Computed values

crystal & symmetry & theory & magnetic moment [Bohr magnetons per atom] & experimental value \\
\hline
NaFeO2 & P41212 & HSEsol & 0.00 & NaFeO2 (R-3m): saturation moment per atom 1.25 μB (in a saturating field, pulsed-field magnetization to 25 T) \\
rhombohedral RuNi3 & #166 & r2SCAN+rVV10 & 0.63 & - \\
VAl2O4F & P32 & PBE+U & 0.25 & - \\
RhCo & Pm-3m & PBEsol & 1.58 & - \\